Computed values

Q: What does PBEsol give for Ru6ZnSi [P4/mmm, No. 123] (same cell size and shape as Fe6ZnSi) (remark: doubtful: it relaxed to a cell whose proportions differ from the given one's by over 8%)?
A: The lowest optical phonon at the zone centre (negative if imaginary) is -110.9 cm⁻¹.

Q: What does PBEsol give for SrHg2Al2 [Fmmm, No. 69]?
A: The volume is 22.9 Å³/atom.

Q: What does PET-OMat-S (machine-learned potential) give for Y2IrNi3 [R-3m]?
A: The shear modulus (Hill average) is 54.60 GPa, the Young's modulus (Hill average) is 144.0 GPa, the elastic constant C11 is 206.2 GPa, the elastic constant C12 is 97.61 GPa, the elastic constant C13 is 91.01 GPa and the elastic constant C33 is 222.4 GPa.

Q: What does PBEsol+D3(BJ)+SOC give for BaMgPH [P63mc, No. 186] (-3% equibiaxial strain in (0001), other strain components zero) (remark: without LO-TO splitting)?
A: The highest zone-center phonon is 1205 cm-1.

Q: What does r2SCAN+D3(BJ)-ATM give for LaAsO4 [I41/a]?
A: The lowest optical phonon at the zone centre (negative if imaginary) is 112.5 cm⁻¹, the mean electronic relative permittivity is 3.733, the long-wavelength refractive index (mean over directions) is 1.932 and the birefringence (extraordinary less ordinary index) is -0.015.

When Ag (Fm-3m) is measured, the volume is 17.06 Å³/atom (diffraction).
Task: estimate the PBEsol result for silver (Ag) [R-3m, No. 166].
Answer: volume 16.7 Å³/atom

Q: What does MS-PBEl give for Zn3SbI3 [Pm, No. 6]?
A: The hole mass (harmonic mean over directions) is 0.247 m_e.

Task: estimate the r2SCAN result for Tl3BiS4 [I4/mmm, No. 139] (remark: without LO-TO splitting).
Answer: highest zone-center phonon 208 cm-1